First-principles data

Sc₂O₃ [No. 167] by r²SCAN → atomic volume 11.7 Å³ per atom; vs observed: Sc2O3 (Ia-3): volume = 11.96 Å³/atom (diffraction)
(202̄1)-oriented ReRu₃ surface [No. 194] by r²SCAN → vacuum work function 4.92 eV
ScAlF₆ [No. 225] by r²SCAN → shear elastic modulus 57 GPa, modulus of elasticity 147 GPa
spinel Y₂CdS₄ by r²SCANh → enthalpy of formation -2.00 eV atom⁻¹
Hg2Cd3SeS4 [I-4m2] by r²SCAN+rVV10 → enthalpy of formation -0.55 eV atom⁻¹
PbZr2O2 [I4/mmm], interstitial P by r²SCAN (remark: with a doubt in its output) → single-atom phosphorus binding energy in the host -0.05 eV
La₂Ni₁₅In₁₁ [No. 8] by r²SCAN, from the Fermi surface → average Drude plasma frequency 2.26 eV
(2 1 0)-oriented YNiSb surface [No. 216], treated as non-magnetic by r²SCAN → surface formation energy 1.42 J/m²
MgInBr₃ [No. 62] by DD-RSH-CAM with spin-orbit coupling → computed lowest direct band-to-band transition energy minus band gap in DD-RSH-CAM 0.37 eV
MgNi₈Co₃(PO₄)₈ [No. 1] by r²SCAN+U (remark: the magnetic order is undecided) → magnetic moment per atom 0.06 μB/atom
Hf₂MoO₆ [No. 14] by r²SCAN+rVV10 → bulk modulus B 246 GPa
polar orthorhombic ZrO₂, zirconium-site chromium by the study of a defect (r²SCAN, against HSE06's band edges) → formation energy of the defect with the Fermi level at mid-gap, under growth conditions that favour it 0.73 eV
(0 1 0)-oriented Na₂SiAs₂ surface [No. 72], atoms: as cut by r²SCAN+rVV10 → E_vac − E_VBM (semilocal DFT) 3.54 eV, electron affinity E_ea calculated with a semilocal XC functional 2.64 eV
Ra₄CaHf₅O₁₅ [No. 166] by r²SCAN → bulk modulus B 169 GPa
(1 0 0)-oriented Na₂HgSiSe₄ surface [No. 121] by r²SCAN+rVV10 → surface formation energy 0.32 J/m²
MnSb2O6 [P-31m] by r²SCAN → magnetic moment per atom 0.00 μB/atom; vs observed: saturation moment per atom = 0.5444 μB (powder, in a saturating field, 2.4 K, pulsed-field magnetisation up to 25 T)
CaTh(AsO₄)₂ [No. 119] by HSE → computed VBM–CBM gap 6.06 eV
BiVO₄ [No. 60], gap: HSE06, wavelength: 589, thickness: 500 by r²SCAN with spin-orbit coupling, by independent particles and with the shift to HSE06's gap, where absorption reaches 1 per μm → photon energy at which the absorption coefficient reaches 1 μm⁻¹ with spin-orbit coupling 3.57 eV
BaPd₂Zn₃ [No. 63] by RPBE (remark: +0.11 eV on another face) → DFT-RPBE adsorption energy E_ads of H -0.25 eV
V2P4S13 [P-1], (011) surface by r²SCAN+rVV10 → surface formation energy 0.26 J/m²
(0001)-oriented La₆WO₁₂ surface [No. 148] by HSE06, as a correction to r²SCAN+rVV10 → HSE06-calculated ionization energy (IE) 6.42 eV, HSE06 electron affinity of the most stable surface 1.86 eV
NaTl-type LiIn by r²SCAN → shear elastic modulus 17 GPa, modulus of elasticity 45 GPa
(1 0 0)-oriented MgPd₂Ag surface [No. 139] by GGA-PBEsol → surface formation energy 1.45 J/m²
Cr₃Si [No. 223], treated as non-magnetic by r²SCAN → atomic volume 11.2 Å³ per atom; vs observed: Cr3Si (Pm-3n): volume = 11.81 Å³/atom (diffraction)